DFT results

ScMnGe2O7 (space group Cmme); r2SCAN; maximum local spin moment 3.720 Bohr magnetons
Sr2NiTeO6 (space group I4/m); PBEsol; maximum local spin moment 1.538 Bohr magnetons
MnZrO2Br2 (space group Pmm2); vdW-DF-cx; maximum local spin moment 4.384 Bohr magnetons
2H-barium manganite (space group P63/mmc), collinear AFM, moments changing sign from one (0001) plane to the next; LAK; maximum local spin moment 2.745 Bohr magnetons [observed: BaMnO3 (P63/mmc): ordered moment = 1.31 μB (for Mn, 1.7 K, neutron powder diffraction)]
Ba2MnHgS4 (space group P4/mmm), [100]–[001] shear strain: +1.5%; HSE06; maximum local spin moment 4.213 Bohr magnetons
PdFe (space group P-6m2), at the lattice parameters of CoFe; PBEsol (remark: doubtful); maximum local spin moment 1.759 Bohr magnetons [observed: unstrained PdFe (P4/mmm): ordered moment = 2.9 μB (for Fe, neutron diffraction)]
rubidium tetrafluoroferrate(III) (RbFeF4) (space group P4/mmm); LDA; maximum local spin moment 3.956 Bohr magnetons
BaYNiF7 (space group C2/c); PBE+U; maximum local spin moment 1.840 Bohr magnetons